First-principles data

- CdCsSe3Y (Cmcm), using the r2SCAN-rVV10 relaxed structure: HSE theoretical least direct gap 3.14 eV [expt.: optical gap = 2.54 eV (for light along the 11.1 Å axis, at an unstated temperature, by optical absorption, on a single crystal)]
- InPS4 (I-4): r2SCAN+rVV10 lattice constant a 5.653 Å, lattice constant c 9.027 Å [expt.: a = 5.623, c = 9.058 Å (diffraction)]
- PbF2 (Fm-3m): SCAN elastic constant C33 117 GPa, elastic constant C44 24.2 GPa, elastic constant C66 24.2 GPa [expt.: C44 = 24.52 GPa (cubic, single crystal)]
- AlB2-type B2V (P6/mmm): GGA-PBEsol lattice constant a 2.981 Å, lattice constant c 2.986 Å [expt.: a = 2.99, c = 3.054 Å (polycrystal, X-ray diffraction)]
- fluorite-type H2La: r²SCAN volume 15.2 Å³ per atom [expt.: volume = 15.00 Å³/atom (diffraction)]
- rock-salt PbSe (Fm-3m), using the r2SCAN-rVV10 relaxed structure: HISS theoretical band gap 0.86 eV [expt.: band gap = 0.26 eV (rocksalt, direct)]
- marcasite-type FeSe2 (Pnnm): GGA-PBEsol isotropic shear modulus 103 GPa, isotropic Young's modulus 249 GPa, isotropic Poisson's ratio 0.201, elastic constant C11 243 GPa, elastic constant C12 54.4 GPa, elastic constant C13 101 GPa
- spinel CdFe2O4 (Fd-3m): optB88-vdW lattice constant a 8.739 Å [expt.: a = 8.69 Å (cF56)]
- rock-salt CNb (Fm-3m): BLYP longitudinal speed of sound 8.37 km/s, transverse speed of sound 5.00 km/s, Debye temperature 724 K [expt.: Debye temperature = 637 K (NaCl type, 298 K, diffraction, X-ray Debye-Waller factors)]
- wurtzite CdS (P63mc): r2SCAN+rVV10 (remark: the highest of several in any direction) LO phonon at Γ 300 cm⁻¹ [expt.: zone-centre LO phonon = 305 cm⁻¹]
- CeIn3 (Pm-3m): revPBE spin moment of Ce 0.83 μB [expt.: ordered moment = 0.65 μB (AuCu3 type, for Ce)]
- rock-salt LaS: optB86b-vdW lattice constant a 5.845 Å [expt.: a = 5.857 Å (rocksalt, powder XRD)]
- α-La2S3: r²SCAN theoretical band gap 1.35 eV [expt.: La2S3 (phase not stated): band gap = 2.8 eV]
- AuIn2 (Fm-3m): BLYP bulk modulus 33 GPa
- fcc Cs: HSE volume 121.0 Å³ per atom [expt.: Cs (Im-3m): volume = 111.66 Å³/atom (78 K, diffraction)]
- Ge2MnNa2Se6 (I4/mcm): revPBE theoretical band gap 1.17 eV [expt.: optical gap = 1.93 eV (an indirect gap, at an unstated temperature, by UV-vis-NIR spectroscopy)]
- spinel Cr2O4Zn: GGA-PBEsol (remark: of the electrons alone, at long wavelengths) refractive index 2.53, birefringence 0.000
- FeNaO2 (Pna21): r2SCAN+rVV10 cohesive energy 4.75 eV per atom
- PbVO2(SeO3)F (Pbca), on the r2SCAN structure: HSE theoretical least direct gap 4.05 eV
- EuGeK2Se5 (P21/c): rVV10 spin moment of Eu 6.70 μB
- MnPS3 (C2/m): r²SCAN spin moment of Mn 4.36 μB [expt.: ordered moment = 4.43 μB (for Mn, by neutron diffraction)]
- alpha-Mg: vdW-DF3-opt2 (remark: the same as without the splitting, since it has no polar mode) highest phonon at Γ with LO-TO splitting 244 cm⁻¹
- Nb2O15Pb2Se4 (C2/c), geometry: r2SCAN: G0W0 from r2SCAN, plus r2SCAN's shift by spin-orbit coupling theoretical band gap 4.59 eV [expt.: Nb2O15Pb2Se4 (monoclinic): band gap = 3.15 eV]
- LBO (B3LiO5) (Pna21): vdW-DF2 formation energy -2.64 eV per atom [expt.: formation enthalpy = -1113.7 kcal/mol for Li2B6O10, or -2.683 eV/atom (polycrystal, 298 K, solution calorimetry)]